DFT results

Crystal  Symmetry  Case  lab value  Functional  Result
ZrNiCu  P-62m, #189  -  -  DFT-PBEsol  mean atomic volume 14.4 Å³ per atom
Ge4SSe2Te  Pm, #6  -  -  rev-vdW-DF2  mean atomic volume 24.1 Å³ per atom
germanium monoselenide (GeSe)  -  nanosheet, +3% uniaxial strain along the shortest lattice vector, other dimensions fixed  -  hybrid DFT (HSE06)  computed minimum vertical band gap 1.399 eV
defect chalcopyrite cadmium gallium selenide  -  -  bulk modulus 42 GPa (defect chalcopyrite, high-pressure X-ray diffraction)  MACE-MPA-0 (machine-learned potential)  B_0 32 GPa
YRh2Si2  I4/mmm, #139  pressure: 2 GPa  -  WC  computed E_g 0.00 eV
hexagonal niobium disilicide  -  -  formation enthalpy -138.2 kJ/mol  DFT-PBE  ΔE_f -0.57 eV atom⁻¹
Y2Sc3AlN6  P3m1, #156  biaxial ε_∥ = +1.5%, (0001) plane  -  DFT (LDA)  relative change in the (0001) interplanar spacing -0.752 %
CsCl-type SiRu  Pm-3m, #221  biaxial ε_∥ = +1.6%, (001) plane  -  AM05+SOC  electronic DOS in a window of about ±0.2 eV centered on the Fermi energy 0.120 states/eV per atom; energy relative to the unstrained structure 11.52 meV atom⁻¹; ⟨σ_∥⟩ (tension positive) 9.314 GPa
ZrTiPd2Si4  Pm, #6  biaxial ε_∥ = +1%, (100) plane  -  vdW-DF-C09  electronic DOS in a window of about ±0.2 eV centered on the Fermi energy 0.307 states/eV per atom
Al4P3As  Amm2, #38  -  -  PBE+D2  computed minimum vertical band gap 1.470 eV
KNa3In2Al2  P-4m2, #115  -0.5% uniaxial deformation along [110]  -  MACE-MPA-0 (machine-learned potential)  mean atomic volume 25.2 Å³ per atom
Mg3CdZn4O8  Pm, #6  -  -  SevenNet-0+D3(BJ) (machine-learned potential)  lowest zone-center optical phonon frequency (negative if imaginary) 63.94 cm⁻¹